First-principles data

Calculations on PbCd3S4 in Cm with r²SCAN (remark: doubtful: two programs disagree under PBEsol) yield a theoretical band gap of 1.73 eV.
Calculations on Hf4Ag3PdCu4 in Cmmm with HSE06 (remark: doubtful: it includes the strain energy of another functional's geometry) yield an energy relative to the I4mm order of 1.109 meV/atom.
Calculations on HfZrO4 in P-4m2 (+2.4% biaxial strain in the (001) plane, other dimensions held) with PBEsol yield an energy relative to the unstrained cell of 22.33 meV/atom and a mean in-plane stress, positive in tension of 13.45 GPa.
Calculations on ordered Sr₀.₅Ca₀.₅Co₄Sn₂ in I422 with PBEsol+SOC yield a theoretical band gap of 0.00 eV.
Calculations on Cs₂SiH₆ in Fm3̄m (+2% uniaxial deformation along [001]) with MS2 yield an electron effective mass of 0.45 m_e.
Calculations on the cesium mercury scandium fluoride CsHgScF₆ in P312 with PBEsol yield a formation energy of -2.87 eV/atom.
With r²SCAN, we obtain for the niobium aluminum nitride Nb₃AlN₂ in P6₃/mmc (-3% (0001) biaxial strain) a strain normal to the (0001) plane of 4.751 %.
With PBEsol, we obtain for TiZrCr intermetallic in Imma (remark: without LO-TO splitting) a highest zone-center phonon of 293 cm-1.
With PBEsol, we obtain for Lu₃Ru₂Al intermetallic in P4/mmm (-1.2% (001) biaxial strain) a volume of 18.8 Å³/atom.
Experiment gives C12H12N2Te2 (P-1) a volume of 11.63 Å³/atom (93 K, diffraction). With HSE06+D3(BJ), we obtain for C₁₂H₁₂N₂Te₂ in P1̄ a volume of 11.2 Å³/atom.
With LDA, we obtain for ZrTiSi2 in Pmm2 a density of states within about 0.4 eV of the Fermi level of 0.594 states/eV per atom.
With PET-OMAD-S (machine-learned potential), we obtain for In₃Ga₂BAs₆ in P3m1 (remark: without LO-TO splitting) a highest zone-center phonon of 597 cm-1.
Calculations on α-KrF2 in I4/mmm with LDA yield a theoretical smallest direct gap of 2.875 eV.
Calculations on the lithium cadmium bromide LiCdBr₃ in C2/m with r2SCAN+rVV10 (remark: doubtful: it includes the strain energy of another functional's geometry) yield a formation energy of -1.42 eV/atom.
With HSE03, we obtain for ordered In₀.₅Sc₀.₅BN₂ in P3m1 (fixed InAlB₂N₄ cell) a theoretical smallest direct gap of 2.527 eV and a median energy of the optical transitions of 8.315 eV.
With r2SCAN+D3(BJ), we obtain for ordered Ga₀.₇₅Al₀.₂₅Se₀.₇₅S₀.₂₅ in P3m1 (at p = 3 GPa) a change in volume of -7.213 %.
Calculations on Ni₂AgCu₅ intermetallic in Pmm2 (-1% uniaxial deformation along [100]) with HISS yield a theoretical band gap of 0.00 eV.
Calculations on Mg₄Au₃In intermetallic in R3̄m with PET-OMAD-S (machine-learned potential) yield a formation energy of -0.47 eV/atom.
Calculations on ordered K₀.₅Na₀.₅SrCl₃ in R3 (+1.5% uniaxial deformation along [112̄0]) with HSE06 yield an electron effective mass of 0.44 m_e.
With r²SCAN, we obtain for K₂PtI₃Br in Amm2 a lowest optical phonon at the zone centre (negative if imaginary) of 32.13 cm⁻¹.
Calculations on ordered GaP₀.₂As₀.₈ in Imm2 ((001) biaxial strain, ε_∥ = +3%, ε_⊥ = 0) with LDA yield an energy relative to the unstrained cell of 20.36 meV/atom and a mean in-plane stress, positive in tension of 4.660 GPa.
Calculations on ordered Cd₀.₅Zn₀.₅Se in Amm2 with r²SCAN yield a density of 6.132 g/cm³, a mean distance to the nearest neighbour of 2.543 Å, a lattice constant a of 5.196 Å, a lattice constant b of 5.392 Å, a lattice constant c of 6.491 Å and a mean distance from the Se site to its 5 nearest neighbours of 2.702 Å.
With PBEsol, we obtain for FePt₃Ni₈ intermetallic in P2/m a volume of 11.7 Å³/atom.
Calculations on Li7Cu in Cmmm (+1.5% shear strain between [010] and [100]) with LDA yield a density of states within about 0.2 eV of the Fermi level of 0.394 states/eV per atom, an energy relative to the unstrained cell of 0.198 meV/atom and a shear stress of 0.276 GPa.
With mBEEF, we obtain for AgCu₃Al₆ intermetallic in P3m1 (fixed CoCu₃Al₆ cell) a theoretical band gap of 0.00 eV.
Calculations on Sc₂PtAl₄Sn₂ intermetallic in I4/mmm with LDA yield a density of states within about 0.2 eV of the Fermi level of 0.413 states/eV per atom.
With EV93, we obtain for ordered PbZnSe₀.₅Te₁.₅ in P4̄m2 (at p = 1.5 GPa) an onset of strong absorption (10 per μm) of 1.901 eV, a reflectance at 589 nm of 37.62 %, a refractive index at 589 nm of 3.931, an extinction coefficient at 589 nm of 0.944, a refractive index at 193 nm of 1.450 and an extinction coefficient at 193 nm of 1.763.
With LDA, we obtain for zincblende Si₀.₅Ge₀.₅ (uniaxial [001] strain of +2%, laterally clamped) an electron effective mass of 0.27 m_e.
Calculations on Y₆FeBi₂ intermetallic in P6̄2m with vdW-DF2 yield a magnetic moment of 0.08 μB/atom.
Calculations on ordered Hf₀.₅Zr₀.₅CoAuZn in P4̄m2 with PBEsol yield a density of states within about 0.2 eV of the Fermi level of 0.696 states/eV per atom, a spin polarisation near the Fermi level of -11.97 % and a largest spin moment on one atom of 0.826 μB.
With HSE06, we obtain for Ni₅In₂ intermetallic in Cccm (-1.5% (001) biaxial strain) a volume of 13.1 Å³/atom.
With HSE06, we obtain for Zr₂VCo₂Cu intermetallic in P1̄ (remark: doubtful: it includes the strain energy of another functional's geometry) an energy relative to the C2/m order of -0.335 meV/atom.